At the DFT-r2SCAN level, Na4AgI5 (Immm, #71) (remark: without LO-TO splitting) shows a top zone-centre optical mode of 164 cm-1.
At the DFT-PBEsol level, delafossite LaCuO2 (R-3m) (+2.4% biaxial strain in the (0001) plane, other dimensions held) (remark: without LO-TO splitting) shows a top zone-centre optical mode of 624 cm-1. Experimentally, unstrained LaCuO2 (3-layer polytype, R-3m) has a highest zone-centre phonon of 652 cm⁻¹ (powder, Raman).
According to N12, L12 NbZn3 (Pm-3m) (remark: without LO-TO splitting) has a top zone-centre optical mode of 231 cm-1.
At the DFT-PBEsol level, ScNi (Pm-3m, #221) (remark: without LO-TO splitting) shows a top zone-centre optical mode of 199 cm-1.
According to DFT-r2SCAN, Bi2Si2O7 (C2/m, #12) (at 6 GPa) (remark: without LO-TO splitting) has a top zone-centre optical mode of 1035 cm-1.
According to DFT-r2SCAN, Ta4AlW5 (P4/mmm, #123) ((001)-plane biaxial strain: -1%) (remark: without LO-TO splitting) has a top zone-centre optical mode of 357 cm-1.
At the DFT-r2SCAN level, In3Ga2Al2P7 (R3m, #160) (remark: without LO-TO splitting) shows a top zone-centre optical mode of 463 cm-1.
At the DFT-r2SCAN level, Sn2P2TeSe (Imm2, #44) (remark: without LO-TO splitting) shows a top zone-centre optical mode of 505 cm-1.
At the PET-MAD-S 1.6 (machine-learned potential) level, Mg2Pt6C (Fm-3m, #225) (remark: without LO-TO splitting) shows a top zone-centre optical mode of 542 cm-1.
At the DFT-PBEsol level, Ce2N2Se (P-3m1, #164) ((0001)-plane biaxial strain: -1%) (remark: without LO-TO splitting) shows a top zone-centre optical mode of 453 cm-1.
According to DFT-HSE06, Sr2AsI (R-3m, #166) (remark: without LO-TO splitting) has a top zone-centre optical mode of 152 cm-1.
According to PET-OMAD-S (machine-learned potential), BaTiN2 (P4/nmm, #129) (remark: without LO-TO splitting) has a top zone-centre optical mode of 762 cm-1.
According to DFT-HSE06, cadmium selenide (I4/m, #87) (remark: without LO-TO splitting) has a top zone-centre optical mode of 220 cm-1.
At the DFT-PBEsol level, IrRh2Pt (I-4m2, #119) (remark: without LO-TO splitting) shows a top zone-centre optical mode of 225 cm-1.
At the DFT-r2SCAN level, Cu2CdGeSeSTe2 (Cm) (remark: without LO-TO splitting) shows a top zone-centre optical mode of 312 cm-1.
According to DFT-PBEsol, YZrIn2 (Fm-3m, #225) (remark: without LO-TO splitting) has a top zone-centre optical mode of 161 cm-1.
According to DFT-r2SCAN, Sc5Co4Pt (P4/mmm, #123) (remark: without LO-TO splitting) has a top zone-centre optical mode of 307 cm-1.
At the Stillinger-Weber (force field) level, Cd2HgZn2Se5 (R3m, #160) (remark: without LO-TO splitting) shows a top zone-centre optical mode of 315 cm-1.
According to DFT-PBEsol, VIr2Zn (P4/mmm, #123) (remark: without LO-TO splitting) has a top zone-centre optical mode of 292 cm-1.
At the DFT-r2SCAN level, delafossite copper aluminum oxide (R-3m, #166) (uniaxial strain ε = -1% along [0001]) (remark: without LO-TO splitting) shows a top zone-centre optical mode of 793 cm-1. In experiments on unstrained CuAlO2 (delafossite, R-3m), the highest zone-centre phonon is 767 cm⁻¹ (powder, Raman spectroscopy).
According to DFT-HSE06, PtAg2Cu (Cmmm, #65) (remark: without LO-TO splitting) has a top zone-centre optical mode of 214 cm-1.
According to rVV10, CdBiSbF8 (Cm, #8) (remark: without LO-TO splitting) has a top zone-centre optical mode of 517 cm-1.
According to DFT-r2SCAN, CrB-type nickel monoboride ([100]–[010] shear strain: +2.25%) (remark: without LO-TO splitting) has a top zone-centre optical mode of 796 cm-1.
According to PET-OMat-S (machine-learned potential), HfFeNiSi2 (I-4m2, #119) (remark: without LO-TO splitting) has a top zone-centre optical mode of 510 cm-1.
At the SevenNet-l3i5 (machine-learned potential) level, AlB2-type ZrB2 (P6/mmm) (-0.8% uniaxial strain along [1-100]) (remark: without LO-TO splitting) shows a top zone-centre optical mode of 758 cm-1.
According to r2SCAN+D3(BJ), S (C2/m) (remark: without LO-TO splitting) has a top zone-centre optical mode of 747 cm-1. When S (Fddd) is measured, the highest zone-centre phonon is 476.8 cm⁻¹ (vibrational spectroscopy below 20 K).
At the MACE-MPA-0 (machine-learned potential) level, hafnium disulfide (Pca21, #29) (remark: without LO-TO splitting) shows a top zone-centre optical mode of 331 cm-1. In the lab, HfS2 (1T, P-3m1) shows a highest zone-centre phonon of 337.4 cm⁻¹ (single crystal, 300 K, Raman scattering).
According to DFT-HSE06, V2MoMn (F-43m) (remark: without LO-TO splitting) has a top zone-centre optical mode of 327 cm-1.
At the DFT-HSE06 level, BaIn2O4 (I41/amd, #141) (remark: without LO-TO splitting) shows a top zone-centre optical mode of 605 cm-1.
According to DFT-HSE06, lanthanum tantalate (I41/a, #88) ((001)-plane biaxial strain: +2.4%) (remark: without LO-TO splitting) has a top zone-centre optical mode of 829 cm-1. Measurements on unstrained LaTaO4 (P21/c) find a highest zone-centre phonon of 832 cm⁻¹ (polycrystal, 97.5% dense, infrared reflectivity fit).
At the DFT-PBEsol level, In4AlAsP4 (R3m, #160) (remark: without LO-TO splitting) shows a top zone-centre optical mode of 428 cm-1.
According to DFT-r2SCAN, HgZn3S2Se2 (Pm, #6) (uniaxial ε_[100] = +3%, ε_⊥ = 0) (remark: without LO-TO splitting) has a top zone-centre optical mode of 305 cm-1.